Simulation summary

V2RbCs2F9 (space group P63/mmc) by PBE+U -> atomic volume 19 A^3/atom
BaCsClBr2 (space group P4/mmm) by MACE-MPA-0+D3(BJ) (machine-learned potential) -> atomic volume 47 A^3/atom
MnBaSb2 (space group I-4m2), at 8 GPa by rev-vdW-DF2+U -> magnetic moment 0.0 μB/atom
GeSi5C6 (space group P3m1), on the lattice of SnSi5C6 by GFN1-xTB (tight binding) -> directional harmonic mean hole mass ⟨1/mh*⟩⁻¹ 0.902 m₀
WTiN2 (space group Pmm2) by LDA -> calculated band gap Eg 0.0 eV
In3P2Sb (space group P3m1), +2% biaxial strain in the (0001) plane, other dimensions held by LDA -> calculated band gap Eg 0.0 eV
NaYOS (space group P3m1) by GGA-PBEsol -> theoretical density 2.666 g/cc, ⟨dNN⟩ 2.265 Å, cell length a 4.247 Å, c 6.379 Å, ⟨d⟩ from the Na site to its 2 NNs 2.540 Å
AlEu2NaP3 (space group C2/m) by PBE+U -> cell length a 13.45 Å, cell length b 8.978 Å, c 11.56 Å, lattice angle β of the conventional cell 108.4 deg
CrNaSe2 (space group R-3m), +1.5% uniaxial strain along [1-100], other dimensions held by LDA -> highest spin magnetic moment among all atomic sites 3.335 μ_B; vs experimental value: unstrained CrNaSe2 (R-3m): ordered moment 2.36 μB (for Cr, powder neutron diffraction)
ordered Ga0.5Al0.5N (space group P3m1) by PET-OMat-S (machine-learned potential) -> atomic volume 11 A^3/atom
ordered Ge0.1Si0.9 (space group Cm), -1% uniaxial strain along [010] by GFN1-xTB (tight binding) -> atomic volume 22 A^3/atom
ordered Zr0.5Ti0.5O2 (space group I-4m2) by GW (G₀W₀@PBE) -> calculated direct gap Eg,dir 4.157 eV; vs experimental value: Zr0.5Ti0.5O2 (alloy, Pbcn): band gap 3.65 eV (diffuse reflectance at room temperature)
Hg3Pb3S2Se4 (space group P4mm) by GGA-PBE (remark: doubtful) -> DOS within ~0.4 eV of EF 0.226 states/eV per atom
BiMg (space group P-6m2), -1% biaxial strain in the (0001) plane by GGA-PBE -> DOS within ~0.2 eV of EF 0.520 states/eV per atom, mean Fermi velocity ⟨vF⟩ 10.36 10⁵ m/s
ordered In0.5Ga0.5S, sheet, -3% biaxial strain in its plane by GGA-PBEsol (remark: doubtful) -> E_vac − E_CBM 4.3 eV
YSi2TaO8 (space group I-4m2), +1.5% shear strain between [001] and [110] by GGA-PBEsol -> strain energy 0.726 meV atom⁻¹, shear stress component 1.415 GPa